{"formula": "monoclinic HfWTe3S", "sg": "Cm", "xc": "BEEF-vdW", "average DOS within approximately ±0.4 eV of the Fermi level [states/eV per atom]": 0.627}
{"formula": "HfNbPtS6", "sg": "P3m1", "case": "neutral Pt interstitial, 36-atom cell, from the pure elements", "xc": "SevenNet-0 (machine-learned potential)", "remark": "doubtful: it includes the strain energy of another functional's geometry", "E_form [eV]": 0.38}
{"formula": "rhombohedral Hf3TiVN5 (hafnium titanium vanadium nitride)", "sg": "R3m", "case": "neutral vanadium antisite on the titanium site, 40-atom cell", "xc": "PBEsol+DMFT", "max. long-lived d moment (PM state) [Bohr magnetons]": 1.868, "instantaneous d-shell moment (maximum over sites) [Bohr magnetons]": 2.376}
{"formula": "rhombohedral Ga2NAs", "sg": "R3m", "case": "neutral gallium monovacancy (V_Ga) (4-fold site), 28-atom cell", "xc": "DFT-LDA", "remark": "doubtful", "average DOS within approximately ±0.4 eV of the Fermi level [states/eV per atom]": 0.142}
{"formula": "Ni2SnSb", "sg": "Pmmn", "case": "Cd substituting for Sb, 1 in 8", "xc": "DFT (PBEsol)", "substitutional energy [eV]": 0.86}
{"formula": "CaTi2O4", "sg": "Cmcm", "case": "Y substituting for Ca, 1 in 6", "xc": "DFT (r2SCAN)", "average DOS within approximately ±0.4 eV of the Fermi level [states/eV per atom]": 0.433}
{"formula": "trigonal intermetallic Zr3PtNi2Zn3", "sg": "P31m", "case": "neutral zinc antisite on the zirconium site (Zn_Zr), 27-atom cell, from the pure elements", "xc": "DFT (PBEsol)", "E_form [eV]": 1.55}
{"formula": "Hf4MoPd", "sg": "P4/mmm", "case": "(101) surface, 9.4 Å film", "xc": "DFT (PBEsol)", "E_surf [J/m^2]": 2.30}
{"formula": "tetragonal ZrTa2NbN4 (zirconium tantalum niobium nitride)", "sg": "P4mm", "case": "(110) facet, 11.0 Å film", "xc": "TM", "remark": "doubtful", "average DOS within approximately ±0.2 eV of the Fermi level [states/eV per atom]": 0.336}
{"formula": "Co2Pd2Ni", "sg": "R3m", "xc": "PET-OMat-S (machine-learned potential)", "lowest zone-center optical phonon frequency (negative if imaginary) [1/cm]": 66.41}
{"formula": "tetragonal intermetallic Ti2PdIn", "sg": "P4/mmm", "case": "neutral palladium monovacancy (V_Pd), 32-atom cell, from the pure elements", "xc": "r²SCAN+SOC", "E_form [eV]": 2.62}
{"formula": "triclinic NbReS4 (niobium rhenium sulfide)", "sg": "P-1", "case": "substitutional tantalum on the niobium site (Ta_Nb), 1 in 6", "xc": "r²SCAN-L", "remark": "doubtful: the cells may differ in a second way, such as a distortion that only some of them made, so their differences needn't come from the stated change", "average DOS within approximately ±0.4 eV of the Fermi level [states/eV per atom]": 0.330}
{"formula": "triclinic CoZn3Te4O12", "sg": "P-1", "xc": "N12", "cell volume per atom [Å³ per atom]": 11.8}
{"formula": "monoclinic ordered Al0.5In0.25Ga0.25Te0.5Se0.5", "sg": "Pm", "xc": "PET-MAD-S 1.6+D3(BJ) (machine-learned potential)", "B0 [GPa]": 27}
{"formula": "orthorhombic In3Zn6YLa2Mg3", "sg": "F222", "xc": "DFT (r2SCAN)", "average DOS within approximately ±0.4 eV of the Fermi level [states/eV per atom]": 0.476, "mixing energy relative to MgLaZn2In and MgYZn2In in the F222 structure [meV atom⁻¹]": 2.880}
{"formula": "DyAgTe2", "sg": "P-421m", "case": "(001) surface, 4.7 Å film", "xc": "DFT (PBEsol)", "average nearest-neighbor distance [Å]": 2.907, "film thickness t from the outermost nuclear positions [Å]": 3.114, "minimum interatomic distance [Å]": 2.906}
{"formula": "hexagonal intermetallic Zn4Al3 (0001)", "sg": "P63/m", "case": "9.2 Å film", "xc": "SevenNet-l3i5 (machine-learned potential)", "E_surf [J/m^2]": 0.49}
{"formula": "monoclinic EuKSiS4", "sg": "P21/m", "case": "neutral silicon monovacancy (V_Si), 28-atom cell, from the pure elements", "xc": "optPBE-vdW", "remark": "doubtful: it includes the strain energy of another functional's geometry", "E_form [eV]": 3.46}
{"formula": "tetragonal intermetallic CaPdAl6", "sg": "P4/mmm", "case": "substitutional copper on the palladium site (Cu_Pd), 1 in 4", "xc": "r²SCAN+SOC", "remark": "doubtful: it includes the strain energy of another functional's geometry", "substitutional energy [eV]": 1.52}
{"formula": "tetragonal ordered Cd0.25Hg0.5Zn0.25Te", "sg": "P-4m2", "case": "neutral cadmium monovacancy (V_Cd), 32-atom cell", "xc": "DFT (r2SCAN)", "mean radial shift ⟨Δr⟩ of the defect's first neighbours (negative if inward) [Å]": -0.269, "maximum change in position of a host atom [Å]": 0.270}
{"formula": "Th3P4-type U3Sb4", "experiment": "ordered moment = 2.36 μB (Th3P4 type, for U, U5-6 sites, net moment along [001])", "xc": "DFT-LDA", "remark": "doubtful: the moment doesn't fit the electron count, so bands are partly filled on this k-mesh", "highest spin magnetic moment among all atomic sites [Bohr magnetons]": 1.781}
{"formula": "orthorhombic TeO2 (010)", "sg": "Fdd2", "case": "10.6 Å film", "experiment": "bulk TeO2 (alpha-TeO2 (paratellurite), P41212): smallest direct gap = 3.79 eV (powder, diffuse reflectance spectroscopy)", "xc": "PBEsol+D3(BJ)", "calculated lowest direct band-gap energy E_dir [eV]": 3.400}
{"formula": "rhombohedral CdBi2PbO6 (cadmium bismuth lead oxide)", "sg": "R3", "case": "substitutional fluorine on the oxygen site (F_O) (site 1 of 2), 1 in 24", "xc": "HISS", "remark": "doubtful: the cells may differ in a second way, such as a distortion that only some of them made, so their differences needn't come from the stated change", "calculated largest gap near EF [eV]": 1.509, "calculated gap between the highest occupied and lowest unoccupied levels [eV]": 1.509}
{"formula": "rhombohedral Ga4N3P (11-20)", "sg": "R3m", "case": "6.7 Å film", "xc": "PET-OMat-S (machine-learned potential)", "E_surf [J/m^2]": 0.84}